Computed values

BEEF-vdW gives spinel MnFe₂O₄ an a-axis lattice constant of 8.531 angstrom. Experiment gives it a = 8.5 Å (spinel, 293 K).

HSEsol gives rock-salt CsF (space group Fm-3m) a cell volume per atom of 26 Å3/atom. Measurements on it find a volume of 27.11 Å³/atom (diffraction).

PBE0 predicts that cubic BaSnO3 (space group Pm-3m) has a theoretical minimum direct band gap of 3.77 eV. Experiment gives it a smallest direct gap of 3.1 eV (cubic perovskite, single crystal, optical transmission).

HSE predicts that ordered scheelite-type Bi₃FeMo₂O₁₂ (geometry optimized at the HSE06-D3 level) (remark: of the electrons alone, at long wavelengths) has a refractive index (RI) of 2.26 and a Δn of 0.0980.

HSEsol predicts that Cd1 Cl2 (space group R3̄m) (remark: the highest polar mode's) has a TO(Γ) frequency of 213 cm-1.

PBE0 gives alpha-Na₂MoO₄ a theoretical band gap of 6.9 eV. In the lab, it shows an optical gap of 4.57 eV (absorption edge from [F(R)hv]^2 plot, UV-Vis diffuse reflectance).

vdW-DF2 gives scheelite-type CaMoO₄ a stiffness matrix element C33 of 117 GPa, a stiffness matrix element C44 of 33.9 GPa and a stiffness matrix element C66 of 41.5 GPa. Experiment gives it a C33 of 126.5 GPa (tetragonal, single crystal, 298 K), a C44 of 36.9 GPa (single crystal, 293 K) and a C66 of 45.1 GPa (tetragonal, single crystal, 298 K).

mTASK gives I1 In1 (space group Cmcm) (geometry from r2SCAN plus rVV10 nonlocal correlation) a theoretical band gap of 1.7 eV.

r2SCAN+D4 gives Fe2 Lu1 O4 (space group R3̄m) a theoretical band gap of 0.5 eV. In the lab, it shows a band gap of 0.5 eV (optical spectroscopy).

LAK gives V₂CAs MAX phase a magnetization M of 0.0 μB per atom.

BLYP predicts that rutile MnF₂ (remark: of the electrons alone, at long wavelengths) has a refractive index (RI) of 1.69 and a Δn of 0.0119. Measurements on MnF2 (P42/mnm) find a refractive index of 1.4 (single crystal, at 6000 nm) and a size of the birefringence of 0.029 (at 632 nm).

optB88-vdW gives B20 CrSi a spin moment of chromium of 0.25 μ_B.